Simulation summary

Q: What does r²SCAN+rVV10 give for CuSe in P-3m1?
A: The cell volume per atom is 19.4 A^3/atom.
As measured, CuSe (P63/mmc) has a volume of 19.31 Å³/atom (diffraction).

Q: What does r2SCAN meta-GGA give for Cs2Cm2O5 in P2/m, no. 10?
A: The cell volume per atom is 19.0 A^3/atom.

Task: estimate the HSE06 hybrid DFT result for BiRuO4 in P1.
Answer: cell volume per atom 12.6 A^3/atom

Q: What does r2SCAN meta-GGA give for Fe6CoIrPt in P-3m1?
A: The cell volume per atom is 12.7 A^3/atom.

Q: What does r2SCAN meta-GGA give for BaB3C2N in C2, no. 5?
A: The cell volume per atom is 13.3 A^3/atom.

Task: estimate the r2SCAN meta-GGA result for barium yttrium indium antimonide (Ba3YInSb4) in P212121, no. 19.
Answer: cell volume per atom 39.0 A^3/atom

Q: What does r2SCAN meta-GGA give for magnesium mercury oxide (Mg2HgO3) in R-3m, no. 166?
A: The cell volume per atom is 11.8 A^3/atom.

Q: What does r²SCAN+rVV10 give for Li2MgAs2 in R-3m?
A: The cell volume per atom is 17.2 A^3/atom.

Task: estimate the r²SCAN+rVV10 result for Co2Sb2Se5 in Pmc21, no. 26.
Answer: cell volume per atom 21.0 A^3/atom

Task: estimate the r2SCAN meta-GGA result for Y3BO3N2 in P-6m2.
Answer: cell volume per atom 14.8 A^3/atom

Task: estimate the r²SCAN+rVV10 result for zinc tin sulfide (ZnSnS) in Pmm2, no. 25 (NSP calculation).
Answer: cell volume per atom 21.8 A^3/atom

Q: What does r2SCAN meta-GGA give for the Cr-Ag-Al compound CrAgAl2 in P4/nmm, no. 129?
A: The cell volume per atom is 14.8 A^3/atom.

Task: estimate the r2SCAN meta-GGA result for TiVAs2 in P-3m1.
Answer: cell volume per atom 17.2 A^3/atom

Q: What does r²SCAN+rVV10 give for the Rh-Pd-Bi compound Rh2Pd3Bi4 in P63/mmc, no. 194?
A: The cell volume per atom is 20.6 A^3/atom.

Task: estimate the r²SCAN+rVV10 result for Bi4As2S3 in Pnma, no. 62.
Answer: cell volume per atom 27.8 A^3/atom

Q: What does r2SCAN meta-GGA give for yttrium molybdenum aluminum carbide (YMoAlC) in P2/c, no. 13?
A: The cell volume per atom is 16.4 A^3/atom.

Task: estimate the r2SCAN meta-GGA result for Re6MnB3 in P63mc.
Answer: cell volume per atom 11.7 A^3/atom

Q: What does r2SCAN meta-GGA give for the Zr-Au-In compound Zr2AuIn2 in P42/mmc, no. 131?
A: The cell volume per atom is 22.6 A^3/atom.

Task: estimate the r²SCAN+rVV10 result for VAg2As2 in P-4m2.
Answer: cell volume per atom 20.3 A^3/atom

Task: estimate the r²SCAN+U result for CoSbO4 in P2/c, no. 13.
Answer: cell volume per atom 12.2 A^3/atom

Task: estimate the r²SCAN+rVV10 result for SiSO4 in C2, no. 5.
Answer: cell volume per atom 16.2 A^3/atom

Q: What does r2SCAN meta-GGA give for ruthenium silicide (RuSi2) in P4/mmm, no. 123?
A: The cell volume per atom is 14.3 A^3/atom.

Task: estimate the r2SCAN meta-GGA result for MgW2CN2 in P63/mmc, no. 194.
Answer: cell volume per atom 9.9 A^3/atom

Task: estimate the r2SCAN meta-GGA result for lithium chromium arsenide (LiCr5As6) in Pnnm, no. 58.
Answer: cell volume per atom 16.6 A^3/atom

Q: What does r2SCAN meta-GGA give for Fe9Ga7 in Cmmm?
A: The cell volume per atom is 12.8 A^3/atom.

Task: estimate the r2SCAN meta-GGA result for Rb3MnGa2O6(OH)4 in P2.
Answer: cell volume per atom 15.4 A^3/atom

Task: estimate the r2SCAN meta-GGA result for the Y-Mg-Cu compound YMgCu4 in P63mc, no. 186.
Answer: cell volume per atom 15.3 A^3/atom

Q: What does r2SCAN meta-GGA give for the Li-Y compound LiY in P63/mmc, no. 194?
A: The cell volume per atom is 26.0 A^3/atom.

Task: estimate the r2SCAN meta-GGA result for ZnGa2GeP4 in I-4, no. 82.
Answer: cell volume per atom 20.1 A^3/atom

Q: What does r2SCAN meta-GGA give for LuO in Fm-3m?
A: The cell volume per atom is 12.8 A^3/atom.

Task: estimate the r²SCAN+rVV10 result for MgZn2O2(CO3) in Cm, no. 8 (NSP calculation).
Answer: cell volume per atom 10.4 A^3/atom

Task: estimate the r²SCAN+rVV10 result for indium aluminum selenide (InAlSe3) in Cmc21, no. 36.
Answer: cell volume per atom 25.7 A^3/atom